Calculated properties

| crystal | space group | functional | volume per atom [A^3/atom] | experiment |
|---|---|---|---|---|
| Sr3As4 | Fdd2 | GGA-PBEsol | 27.8 | volume = 28.30 Å³/atom (diffraction) |
| HfSi2C3 | Cmc21 | r²SCAN | 11.8 | - |
| CsCl (cesium chloride) | Pm-3m | PET-OMat-S (machine-learned potential) | 37.3 | volume = 34.84 Å³/atom (diffraction) |
| SrPd2P2 | I4/mmm | PET-MAD-S 1.6 (machine-learned potential) | 17.6 | volume = 17.48 Å³/atom (diffraction) |
| BaFe2PAs | I4mm | PET-OMat-S (machine-learned potential) | 19.2 | - |
| YAlO3 | R-3c | GGA-PBE | 10.4 | YAlO3 (P63/mmc): volume = 12.34 Å³/atom (diffraction) |
| ordered Ga0.75Al0.25N | C2/m | r2SCAN+D4 | 9.0 | - |
| ordered W0.5Mo1.5N | Imm2 | PET-OMAD-S (machine-learned potential) | 11.9 | - |
| AgBr (silver bromide) | F-43m | r2SCAN+D3(BJ) | 29.8 | AgBr (Fm-3m): volume = 24.07 Å³/atom (diffraction) |
| K2AlF5 (potassium pentafluoroaluminate) | P4/mmm | PBE+D3(BJ) | 16.6 | volume = 16.45 Å³/atom (diffraction) |
| ordered Mg0.25Zn0.75F2 | Immm | PET-MAD-S 1.6+D3(BJ) (machine-learned potential) | 11.3 | - |
| LaSbTe | P4/nmm | PET-OMat-S (machine-learned potential) | 31.4 | - |